Computed values

B1 PbTe, geometry optimized at the r²SCAN+rVV10 level by PBEsol with ACBN0's U's -> calculated energy gap 1.31 eV [experiment: band gap = 0.3 eV (298 K)]
cesium copper sulfide CsCuS6 (space group P-1) by PBEsol -> calculated energy gap 0.85 eV [experiment: band gap = 2.2 eV]
orpiment (As2S3) by vdW-DF3-opt2 -> calculated energy gap 1.55 eV [experiment: band gap = 2.7 eV (monoclinic alpha (orpiment), optical absorption)]
MoBr3 (space group Pmmn) by PBE0 -> calculated energy gap 3.72 eV
Ca5(BO3)3F (space group Cm) by B3LYP -> calculated energy gap 6.22 eV
sulvanite Cu3VS4 (space group P-43m) by PBE -> calculated energy gap 1.02 eV [experiment: band gap = 1.55 eV (powder, optical spectroscopy)]
thallium lead iodide TlPbI3 (space group Cmcm), geometry optimized at the r²SCAN+rVV10 level by evGW0 -> calculated energy gap 3.49 eV [experiment: band gap = 2.23 eV (powder, 295 K, diffuse reflectance)]
chalcopyrite AgAlSe2 by revPBE+D3 -> calculated energy gap 1.41 eV [experiment: band gap = 2.55 eV (chalcopyrite)]
LaOBr (space group P4/nmm) by r2SCANh -> calculated energy gap 5.17 eV [experiment: optical gap = 5.35 eV (powder, diffuse reflectance edge)]
KAsSe2 (space group Cc), geometry optimized at the r²SCAN+rVV10 level by QSGW -> calculated energy gap 3.38 eV
barium tin sulfide BaSn2S5 (space group Pccn) by r2SCAN+rVV10, corrected for spin-orbit coupling -> calculated energy gap 1.97 eV [experiment: BaSn2S5 (orthorhombic): band gap = 2.35 eV (single crystal, approximate value)]
K2AgIn3Se6 (space group C2/c) by vdW-DF-cx -> calculated energy gap 1.09 eV
strontium bismuth niobium oxide SrBi2Nb2O9 (space group Cmc2_1), r2SCAN-optimized structure by CAM-B3LYP -> calculated energy gap 6.61 eV [experiment: band gap = 3.43 eV (orthorhombic)]
LaCuOSe (space group P4/nmm) by vdW-DF3-opt2 -> calculated energy gap 1.53 eV [experiment: band gap = 2.8 eV (powder, diffuse reflectance absorption edge)]
barium zinc vanadium oxide Ba2ZnV2O8 (space group P2_1/c) by r2SCANh -> calculated energy gap 4.87 eV
claudetite (As2O3), geometry optimized at the r²SCAN+rVV10 level by QSGW with the vertex -> calculated energy gap 6.65 eV [experiment: band gap = 4.0 eV (monoclinic)]